We ran SevenNet-0+D3(BJ) (machine-learned potential) on Bi₂Sb₂S₂TeSe₃ [Cm] and found that its volume is 27.3 Å³/atom.

When the Sr-Pd-Ag compound SrPdAg [P6̄m2] is calculated with r2SCAN meta-GGA, the volume is 24.9 Å³/atom.

When SnSi₆C [P3m1] is calculated with DFT-LDA, the volume is 18.9 Å³/atom.

When the magnesium telluride MgTe [P3̄m1] is calculated with rev-vdW-DF2, the volume is 33.3 Å³/atom. Experimentally, MgTe (P63mc) has a volume of 32.42 Å³/atom (diffraction).

When the cadmium mercury zinc selenide CdHg₂Zn₂Se₅ [R3m] is calculated with DFT (PBEsol), the volume is 26.0 Å³/atom.

When GaAlAsSb [P3m1] is calculated with DFT (PBEsol), the volume is 25.7 Å³/atom.

We ran PET-OMat-S (machine-learned potential) on rhombohedral double perovskite Ba₂BiTaO₆ (-1% biaxial strain in the (10-10) plane) and found that its volume is 16.1 Å³/atom.

We ran r2SCAN meta-GGA on the indium tin telluride In₂SnTe [I4̄2d] and found that its volume is 36.6 Å³/atom.

We ran r2SCAN+D3(BJ)-ATM on Sr₃VAsO₈ [R3m] and found that its volume is 13.8 Å³/atom.

We ran MS1 on Cd2SSe [R3m] (+3% biaxial strain in the (0001) plane) and found that its volume is 28.4 Å³/atom.

When the potassium tantalum bismuth oxide K₃Ta₂BiO₉ [P3̄m1] is calculated with SCAN+rVV10, the volume is 13.1 Å³/atom.

We ran DFT (PBEsol) on the Hf-Ni-Bi compound HfNiBi [F4̄3m] (+1.5% biaxial strain in the (110) plane) and found that its volume is 19.9 Å³/atom.

When NaZnSH [R3̄m] is calculated with PET-OMat-S+D3(BJ) (machine-learned potential), the volume is 16.0 Å³/atom.

We ran DFT-LDA on In2Ga2TeSeS2 [Cm] and found that its volume is 25.9 Å³/atom.

We ran SevenNet-l3i5 (machine-learned potential) on the Mg-La-Ag compound Mg₂LaAg [F4̄3m] and found that its volume is 25.2 Å³/atom.

When MAX-phase Mo₂GaC (-1% biaxial strain in the (0001) plane) is calculated with r2SCAN+rVV10, the volume is 13.0 Å³/atom.

When the Ni-In compound Ni₂In₃ [P3̄m1] (-0.8% uniaxial strain along [11-20]) is calculated with DFT-LDA, the volume is 16.8 Å³/atom. In experiments on unstrained Ni2In3 (P-3m1), the volume is 17.65 Å³/atom (diffraction).

When Mg₇S₃SeTe₃ [R3m] is calculated with PET-OMat-S (machine-learned potential), the volume is 28.2 Å³/atom.

When Ca₂In₄Si₃Ge [Cm] is calculated with PET-MAD-S 1.6 (machine-learned potential), the volume is 24.7 Å³/atom.

We ran r2SCAN meta-GGA on LiIn2PS2 [I-4m2] and found that its volume is 23.7 Å³/atom.

When Hf₂TiS₅Se [Cm] (+1.5% uniaxial strain along [100]) is calculated with rVV10, the volume is 22.4 Å³/atom.

When CdSnPAs [I2₁2₁2₁] (-2% biaxial strain in the (100) plane) is calculated with DFT (PBEsol), the volume is 26.0 Å³/atom.

We ran DFT (PBEsol) on the Mg-Zr compound MgZr₃ [I4/mmm] (-0.75% biaxial strain in the (001) plane) and found that its volume is 21.4 Å³/atom.

When HgCd₄SeTe₄ [R3m] (+0.75% biaxial strain in the (0001) plane) is calculated with Stillinger-Weber (force field), the volume is 32.9 Å³/atom.